Within perturbation theory (r²SCAN), ZnSbAs (space group P4_12_12) (temperature: 600, bands: hse06, carriers: electrons, doping: 19) is found to have an electronic permittivity, as AMSET was given it of 11.7.

Within r²SCANh, LuDyS3 (space group Pnma) (no spin) is found to have a density of 6.35 g/cm³.

tetragonal Mo5Si3 (space group I4/mcm) was studied in DFT (r2SCAN), where its resistivity at 300 K of a square wire 8 nm wide in r2SCAN equals 62.3 μΩ cm.

Within DFT (r2SCAN), Cu3SeS2 (space group I-4m2) is found to have a density of 5.09 g/cm³, an energy above competing phases of 17 meV/atom, a cohesive energy of 3.60 eV/atom and a states at Fermi level of 0.82 per eV per atom.

AuGdO3 (space group Pbcm) was studied in DFT (r2SCAN), where its density equals 9.70 g/cm³, its energy above competing phases equals -27 meV/atom and its cohesive energy equals 5.23 eV/atom.

Al3GaLiP3S2 (space group Cmc2_1) was studied in r²SCANh, where its energy of formation equals -0.99 eV per atom.

cubic Laves phase Co2Hf was studied in DFT (r2SCAN), where its bulk modulus equals 184 GPa. When it is measured, the bulk modulus is 167 GPa.

Rb2TaSbO6 (space group Fm-3m) was studied in DFT (r2SCAN), where its density equals 7.27 g/cm³, its energy above competing phases equals 58 meV/atom and its cohesive energy equals 5.14 eV/atom.

The (10-11) surface of BiGe2O6 (space group P-31m) was studied in r²SCAN+rVV10, where its surface energy equals 1.07 J/m².

Within DFT (r2SCAN), RuZr9 (space group P4/m) is found to have a volume of 22.0 Å³ per atom.

Within r²SCAN+rVV10, Os4NbLu3 (space group P4/mmm) is found to have a net moment of 0.00 μB per atom.

Within HSE06 with spin-orbit coupling, Si2Se3 (space group P-31m) is found to have an excess of the least direct gap over the band gap by HSE06 with spin-orbit coupling of 0.25 eV and a narrowing of HSE06's band gap by spin-orbit coupling of 0.06 eV.

rutile SnO2 (space group P42/mnm) (temperature: 300) was studied in Boltzmann equation in PET-MAD, on a structure that the potential relaxed and DFT didn't, where its mean lattice thermal conductivity at 300 K by the Boltzmann equation in a learned potential equals 44.92 W/(m K), its lattice thermal conductivity in its best direction at 300 K by the Boltzmann equation in a learned potential equals 59.66 W/(m K), its lattice thermal conductivity in its worst direction at 300 K by the Boltzmann equation in a learned potential equals 37.55 W/(m K), its ratio of the best direction's lattice thermal conductivity to the worst's at 300 K by the Boltzmann equation in a learned potential equals 1.59, its mean lattice thermal conductivity with one isotope of each element at 300 K by the Boltzmann equation in a learned potential equals 47.64 W/(m K) and its mean width of the phonons, as a share of their frequency, at 300 K by the Boltzmann equation in a learned potential equals 0.70 %. In experiments on SnO2 (P42/mnm), the thermal conductivity is 30.4 W/(m K) (328 K).

Within linear response in r²SCAN, AlTiLiB6 (space group P6mm) (spin-orbit: if heavy) is found to have an electron-phonon coupling λ of 0.45.

Within AMSET without the carriers' screening of phonons (r²SCAN's bands fitted to HSE06's, with spin-orbit coupling), Cd2Te3O8 (space group C2/c) (temperature: 900, bands: hse06, carriers: electrons, doping: 19) is found to have a mobility of electrons at 900 K by AMSET of 1 cm²/(V s), a mobility of electrons at 900 K by AMSET along the second-best axis of 0.0 cm²/(V s), a share of polar phonons in the pure crystal's scattering of electrons at 900 K of 98 %, a rate at which polar phonons scatter electrons in the pure crystal at 900 K of 1252.5 per ps, a mobility with 10¹⁹ electrons per cm³ at 900 K by AMSET of 1 cm²/(V s) and a conductivity with 10¹⁹ electrons per cm³ at 900 K by AMSET of 1 S/cm.

Within r²SCAN+U, CuMoO4 (space group P21/c) is found to have a net moment of 0.00 μB per atom.

Within DD-r²SCANH with spin-orbit coupling, delafossite copper tantalum nitride (space group R-3m) is found to have a computed band gap of 1.14 eV. When it is measured, the band gap is 1.5 eV (delafossite, powder, diffuse reflectance).

Within r²SCAN+U, FePt2SbO8 (space group Imm2) is found to have a bulk modulus of 235 GPa.

Ba3Si6O6C3N10 (space group P3) was studied in PBE0 (remark: without LO-TO splitting), where its top optical phonon equals 2274 cm⁻¹.

CaAl2Si2-type Cd2BaAs2 (space group P-3m1) (temperature: 300, bands: hse06, doping: 19) was studied in r²SCAN's bands fitted to HSE06's (with spin-orbit coupling), where its band gap of the bands used, in HSE06 with spin-orbit coupling, negative for an overlap equals 0.88 eV.

Mo3N2 (space group Fddd) was studied in vdW-DF-cx, where its density equals 9.51 g/cm³, its energy above competing phases equals 52 meV/atom and its states at Fermi level equals 0.36 per eV per atom.

Within strained cells' stresses (r²SCAN), Cu3Hg2Ga3Ge4Te16 (space group P-4) (temperature: 600, bands: hse06, carriers: electrons, doping: 19) is found to have a longitudinal modulus, as AMSET was given it of 55 GPa.

CuNa2O2 (space group Immm) was studied in r²SCAN+U, where its volume equals 13.0 Å³ per atom.

Within r²SCAN+rVV10, CdBiBa2O6 (space group Fm-3m) is found to have a shear modulus of 60 GPa and a Young's modulus of 154 GPa.

Within strained cells' levels (r²SCAN, without spin-orbit coupling), Se16S2 (space group P-1) is found to have a holes' deformation potential of 1.1 eV.

Sc2O2S (space group P63/mmc) was studied in DD-r²SCANH, where its excess of the least direct gap over the band gap by DD-r2SCANH equals 0.64 eV.

The (110) face of MoCs2SiN4 (space group F-43m) was studied in DFT (r2SCAN), where its surface energy equals 0.71 J/m².

Ca2Ta2O7 (space group Fd-3m) was studied in hybrid DFT (HSE06), where its net moment equals 0.00 μB per atom.

Within DFT (r2SCAN), half-Heusler BiPtSc is found to have a computed band gap of 0.00 eV.

Ac3Co2NbO9 (space group P21/c) was studied in r²SCAN+U, where its bulk modulus equals 141 GPa.

La8Ga7Si9 (space group P-6m2) was studied in r²SCAN+rVV10, where its ratio of the second-greatest to the greatest of the three principal plasma energies equals 1, its share of sunlight that a flat surface absorbs equals 42 %, its transmittance of daylight through a film 10 nm thick equals 35 %, its plasmonic quality −ε1/ε2 at 633 nm equals 0.38, its reflectance at 633 nm equals 56 % and its contrast of the reflectance between polarisations at 633 nm equals 14 points.

Within DFT (r2SCAN), the (100) face of LaBaTlSi3O9 (space group Cc) is found to have a surface energy of 0.69 J/m².